DFT results

We ran r2SCAN+D3(BJ) on Hg2PI2 [P-1] and found that its volume is 33 Å³/atom.
We ran r2SCAN+rVV10 on Ti5Cr [P4/mmm, #123] and found that its volume is 16 Å³/atom.
When Cs3ClI2 [P-3m1, #164] is calculated with r2SCAN, the volume is 53 Å³/atom.
We ran r2SCAN on KAlSi [P-6m2] (remark: doubtful: two programs disagree under PBEsol) and found that its volume is 28 Å³/atom.
When Zn3Se2Te [Imm2, #44] is calculated with SevenNet-l3i5+D3(BJ) (machine-learned potential), the volume is 24 Å³/atom.
We ran PET-OMat-S (machine-learned potential) on aluminum selenide [R-3c, #167] and found that its volume is 21 Å³/atom. In experiments on Al2Se3 (Cc), the volume is 24.63 Å³/atom (diffraction).
When Y2PdAg [P4/mmm, #123] (+1% biaxial strain in the (110) plane) is calculated with r2SCAN, the volume is 23 Å³/atom.
When TaMo8 [I4/mmm, #139] is calculated with r2SCAN+D3(BJ)-ATM, the volume is 16 Å³/atom.
We ran HSE12s on HfZr2N3 [P-6m2, #187] and found that its volume is 12 Å³/atom.
When SNF [P-42_1c, #114] (at 1 GPa) is calculated with HSE06+D3(BJ), the volume is 14 Å³/atom.
When zinc telluride [F-43m, #216] is calculated with TM, the volume is 28 Å³/atom. As measured, it has a volume of 28.08 Å³/atom (diffraction).
When Ag2CdZrS4 [I-42m, #121] (-1% biaxial strain in the (100) plane) is calculated with PBEsol, the volume is 24 Å³/atom.